According to GGA-PBEsol, In4O4SSe in Pmmm (-1% biaxial strain in the (001) plane) (remark: doubtful) has a density of states within about 0.2 eV of the Fermi level of 0.024 states/eV per atom.

According to vdW-DF-cx, Zn2LiAu in Fm-3m (in the AuScZn2 lattice) has a density of states within about 0.2 eV of the Fermi level of 0.269 states/eV per atom, a mean Fermi velocity of 12.09 10⁵ m/s, a shear modulus (Hill average) of 20.81 GPa, a Young's modulus (Hill average) of 55.62 GPa, an elastic constant C11 of 62.00 GPa and an elastic constant C12 of 53.92 GPa.

According to LDA, hexagonal tungsten monocarbide in P-6m2 has a density of states within about 0.2 eV of the Fermi level of 0.152 states/eV per atom, a mean Fermi velocity of 5.218 10⁵ m/s, a Drude plasma energy (mean over directions) of 3.279 eV, a Drude plasma energy (in the basal plane) of 3.306 eV, a Drude plasma energy (along c) of 3.223 eV and a resistivity times mean free path, ρλ (mean over directions) of 24.98 10⁻¹⁶ Ω m².

According to MS2, Al2GaScP4 in P4/mmm (+3% equibiaxial strain in (001), other strain components zero) has a density of states within about 0.2 eV of the Fermi level of 0.274 states/eV per atom.

According to revTPSS, TiCrN2 in P4/mmm (on the lattice of TiMoN2) has a density of states within about 0.2 eV of the Fermi level of 0.350 states/eV per atom, a mean Fermi velocity of 5.404 10⁵ m/s, a spin polarisation near the Fermi level of -16.96 % and a largest spin moment on one atom of 2.566 μB.

At the r2SCAN+D3(BJ) level, cupric selenide in F-43m shows a density of states within about 0.2 eV of the Fermi level of 0.775 states/eV per atom, a mean Fermi velocity of 5.483 10⁵ m/s and an energy relative to the P63/mmc structure of -0.76 meV/atom.

At the LDA level, Sn3Ge4Si3 in Cm ((001) plane strained biaxially by -1%) shows a density of states within about 0.2 eV of the Fermi level of 0.057 states/eV per atom, an energy relative to the unstrained cell of 2.164 meV/atom and a mean in-plane stress, positive in tension of -1.375 GPa.

According to GGA-PBE, AgMo in R-3m has a density of states within about 0.2 eV of the Fermi level of 0.742 states/eV per atom and a mean Fermi velocity of 6.072 10⁵ m/s.

At the WC level, Sb2GaP2As in P3m1 shows a density of states within about 0.2 eV of the Fermi level of 0.228 states/eV per atom.

According to GGA-PBEsol, alpha-titanium in P63/mmc ((0001) plane strained biaxially by +0.8%) has a density of states within about 0.2 eV of the Fermi level of 1.069 states/eV per atom, a mean Fermi velocity of 2.741 10⁵ m/s, an energy relative to the unstrained cell of 0.662 meV/atom and a mean in-plane stress, positive in tension of 1.552 GPa.

At the GGA-PBEsol level, D022 GaMn3 in I4/mmm shows a density of states within about 0.2 eV of the Fermi level of 0.869 states/eV per atom, a mean Fermi velocity of 2.809 10⁵ m/s, a spin polarisation near the Fermi level of -49.38 % and a largest spin moment on one atom of 2.496 μB. When it is measured, the ordered moment is 2 μB (powder, for Mn, neutron diffraction).

According to WC, BiSnCuCo in P3m1 (in the AuCuSnBi lattice) has a density of states within about 0.2 eV of the Fermi level of 0.828 states/eV per atom, a mean Fermi velocity of 3.543 10⁵ m/s and a largest spin moment on one atom of 0.002 μB.

At the revPBE level, NbHfO4 in P-4m2 shows a density of states within about 0.2 eV of the Fermi level of 0.646 states/eV per atom.

According to r²SCAN, SrFeOTe in Cmcm has a density of states within about 0.2 eV of the Fermi level of 0.328 states/eV per atom, a spin polarisation near the Fermi level of -7.47 % and a largest spin moment on one atom of 3.092 μB.

At the LDA (VWN) level, CuZr in Pm-3m (-3% biaxial strain in the (111) plane) shows a density of states within about 0.2 eV of the Fermi level of 1.367 states/eV per atom, a mean Fermi velocity of 3.001 10⁵ m/s and a largest spin moment on one atom of 0.000 μB.

According to LDA, SbTaS4 in P-6m2 has a density of states within about 0.2 eV of the Fermi level of 0.634 states/eV per atom, a shear modulus (Hill average) of 20.76 GPa, a Young's modulus (Hill average) of 55.67 GPa, an elastic constant C11 of 165.9 GPa, an elastic constant C12 of 53.56 GPa and an elastic constant C13 of 26.30 GPa.

According to RPBE, Ni2Co2SiGe3 in Pm has a density of states within about 0.2 eV of the Fermi level of 0.345 states/eV per atom.

At the r²SCAN level, SnHfSe4 in Cmmm shows a density of states within about 0.2 eV of the Fermi level of 0.133 states/eV per atom.

At the GGA-PBEsol level, BiNbCu2O6 in R-3 shows a density of states within about 0.2 eV of the Fermi level of 0.665 states/eV per atom, a spin polarisation near the Fermi level of -81.13 % and a largest spin moment on one atom of 0.516 μB.

At the rev-vdW-DF2 level, B2 ScPt in Pm-3m shows a density of states within about 0.2 eV of the Fermi level of 0.588 states/eV per atom, a mean Fermi velocity of 7.577 10⁵ m/s, a shear modulus (Hill average) of 44.77 GPa, a Young's modulus (Hill average) of 121.8 GPa, an elastic constant C11 of 185.3 GPa and an elastic constant C12 of 125.2 GPa.

According to r²SCAN, ZnPtIn in Imma has a density of states within about 0.2 eV of the Fermi level of 0.288 states/eV per atom.

According to LDA, InHgPt in P3m1 ((0001) plane strained biaxially by -1.2%) has a density of states within about 0.2 eV of the Fermi level of 0.399 states/eV per atom.

According to PW91, HfTi2CN2 in I4/mmm has a density of states within about 0.2 eV of the Fermi level of 0.371 states/eV per atom.

At the GGA-PBE level, cobalt monoboride in Pnma (remark: doubtful) shows a density of states within about 0.2 eV of the Fermi level of 0.210 states/eV per atom.

At the r²SCAN level, Mo3WN4 in C2/m (sheared by +2.25% between the [100] and [010] axes) shows a density of states within about 0.2 eV of the Fermi level of 0.410 states/eV per atom, an energy relative to the unstrained cell of 4.328 meV/atom and a shear stress of 6.103 GPa.

At the GGA-PBEsol level, MnFeAs in P-62m (remark: doubtful) shows a density of states within about 0.2 eV of the Fermi level of 0.446 states/eV per atom and a spin polarisation near the Fermi level of -21.17 %.

At the LDA level, CdHg3S2Te2 in P4/mmm shows a density of states within about 0.2 eV of the Fermi level of 0.421 states/eV per atom.

According to GGA-PBE, Hf4NbC5 in I4/mmm has a density of states within about 0.2 eV of the Fermi level of 0.208 states/eV per atom.

At the GGA-PBEsol level, Ni2Co2GeSi3 in Pm ((100) plane strained biaxially by -1.5%) shows a density of states within about 0.2 eV of the Fermi level of 0.340 states/eV per atom, an energy relative to the unstrained cell of 4.605 meV/atom and a mean in-plane stress, positive in tension of -4.016 GPa.

According to LDA, B2 RuV in Pm-3m has a density of states within about 0.2 eV of the Fermi level of 1.493 states/eV per atom, a mean Fermi velocity of 3.237 10⁵ m/s, a shear modulus (Hill average) of 86.85 GPa, a Young's modulus (Hill average) of 237.0 GPa, an elastic constant C11 of 371.5 GPa and an elastic constant C12 of 250.3 GPa.

According to GGA-PBE, Hg3PbSeTe3 in P4/mmm (remark: doubtful) has a density of states within about 0.2 eV of the Fermi level of 0.459 states/eV per atom.

At the r2SCAN+rVV10 level, SbNiTe3 in C2/m (at a pressure of 4.5 GPa) shows a density of states within about 0.2 eV of the Fermi level of 0.459 states/eV per atom.